ZnSc2S2Se2 [Cmm2] was studied in PBEsol (remark: doubtful: it includes the strain energy of another functional's geometry), where its formation energy equals -1.3 eV per atom.
VNbC<sub>2</sub> [R-3m] was studied in SevenNet-l3i5 (machine-learned potential), where its volume equals 10 Å³ per atom.
Experimentally, Ga0.75Al0.25N (alloy) has an optical gap of 4.2 eV (film, nanostructure, 10 K, approximate absorption edge, waveguide layer in GaN quantum dot heterostructure, photoluminescence excitation). ordered Ga<sub>0.75</sub>Al<sub>0.25</sub>N [Cm] (+2.4% strain along the [001] axis, no transverse cell relaxation) was studied in HSE06@PBE, where its calculated band gap equals 3.5 eV.
Zr<sub>6</sub>TiGeO<sub>16</sub> [C2] was studied in PBE, where its lattice constant a equals 11.73 Å, its lattice constant b equals 5.061 Å, its lattice constant c equals 10.12 Å, its density equals 5.664 g/cm³, its mean distance to the nearest neighbour equals 1.973 Å and its β of the conventional cell equals 115.7 °.
Within r2SCAN, Ta6CN2 [C2/m] (+2.4% biaxial strain in the (001) plane) is found to have a lattice constant a of 11.42 Å, a lattice constant b of 3.174 Å, a lattice constant c of 7.077 Å, a density of 15.01 g/cm³, a mean distance to the nearest neighbour of 2.184 Å and a shortest distance from Ta to its first shell of neighbours of 2.182 Å.
Heusler MnNi2Sn [Fm-3m] was studied in r2SCAN, where its density of states within about 0.2 eV of the Fermi level equals 0.524 states/eV per atom, its mean Fermi velocity equals 5.653 10⁵ m/s, its spin polarisation near the Fermi level equals -25.59 %, its shear modulus (Hill average) equals 46.85 GPa, its Young's modulus (Hill average) equals 127.5 GPa and its elastic constant C11 equals 173.1 GPa.
As measured, NiO (R-3m) has a shear modulus of 90.5 GPa (trigonal, single crystal, 296 K, Hill average from single-crystal constants, ultrasonic pulse) and a Young's modulus of 231.9 GPa (single crystal, 298 K, Voigt-Reuss-Hill average of measured pseudocubic elastic constants). Within PBEsol, nickel monoxide [R-3m] is found to have a shear modulus (Hill average) of 77.28 GPa, a Young's modulus (Hill average) of 207.9 GPa, an elastic constant C11 of 324.6 GPa, an elastic constant C12 of 165.7 GPa, an elastic constant C13 of 186.3 GPa and an elastic constant C33 of 288.4 GPa.
Hg<sub>2</sub>ZnCd<sub>3</sub>SSe<sub>5</sub> [P3m1] was studied in LAK (remark: doubtful: it includes the strain energy of another functional's geometry), where its formation energy equals -0.6 eV per atom.
Mg6As3Bi [R-3m] (-1.5% biaxial strain in the (0001) plane) was studied in PBEsol, where its lattice constant a equals 9.014 Å, its lattice constant c equals 10.48 Å, its density equals 3.916 g/cm³, its mean distance to the nearest neighbour equals 2.663 Å, its shortest distance from Bi to its first shell of neighbours equals 2.869 Å and its longest distance from Bi to its first shell of neighbours equals 2.869 Å.
Within LDA, SnPbSi<sub>2</sub>O<sub>8</sub> [Pmmm] is found to have a formation energy of -2.2 eV per atom.
Ga3AlP2As2 [Fmm2] was studied in PET-OMat-S (machine-learned potential), where its formation energy equals -0.4 eV per atom.
Within PET-OMAD-S (machine-learned potential), GaAlO<sub>3</sub> [R-3] (at a pressure of 12 GPa) is found to have a volume of 9 Å³ per atom.
TaNbP2 [Pc] (Pc order with 38% unlike pairs) was studied in revPBE (remark: doubtful: it includes the strain energy of another functional's geometry), where its formation energy equals -1.0 eV per atom.
copper silver selenide [Cmcm] (strained +3.6% in shear between [001] and [100]) was studied in r2SCAN, where its calculated smallest direct gap equals 0.186 eV.
Within WC, Cs<sub>2</sub>PbCdCl<sub>6</sub> [P4/mmm] (+1% biaxial (001) strain at constant perpendicular cell length) is found to have an electron effective mass of 0.37 electron masses.
NiSn<sub>3</sub>P<sub>4</sub> [I-42m] was studied in LDA (remark: doubtful), where its density of states within about 0.2 eV of the Fermi level equals 0.081 states/eV per atom.
Within r2SCAN+D3(BJ), Al3B5N8 [Amm2] (at 6 GPa) (remark: doubtful) is found to have an electron effective mass of 0.82 electron masses.
ordered In<sub>0.75</sub>Ga<sub>0.25</sub>P [Cm] (-0.5% strain applied along the [001] axis) was studied in PET-MAD-S 1.6 (machine-learned potential), where its volume equals 24 Å³ per atom.
Experimentally, unstrained InTlSe2 (I4/mcm) has a band gap of 1.22 eV (single crystal, 300 K, indirect). Within LDA, InTlSe2 [I4/mcm] (on the lattice of InScSe2) is found to have a calculated band gap of 0.0 eV.
In the lab, TiFe2 (P63/mmc) shows a volume of 13.00 Å³/atom (diffraction). Within LDA, C14 TiFe<sub>2</sub> is found to have a volume of 11 Å³ per atom.
Within PBE, CaZrPd<sub>4</sub>P<sub>4</sub> [C2/m] (+1% biaxial (100) strain at constant perpendicular cell length) is found to have a density of states within about 0.2 eV of the Fermi level of 0.353 states/eV per atom, an energy relative to the unstrained cell of 2.523 meV/atom and a mean in-plane stress, positive in tension of 2.501 GPa.
An isolated sheet of WMoS<sub>2</sub>Te<sub>2</sub> (biaxial strain ε<sub>∥</sub> = +2%) was studied in vdW-DF-cx, where its electron effective mass equals 0.41 electron masses.
An isolated sheet of tin(II) selenide was studied in PBE, where its electron affinity equals 3.5 eV.
SnSiO4 [Cmmm] (+0.8% biaxial strain in the (001) plane) was studied in PET-OMAD-S (machine-learned potential), where its energy relative to the unstrained cell equals 1.609 meV/atom and its mean in-plane stress, positive in tension equals 3.185 GPa.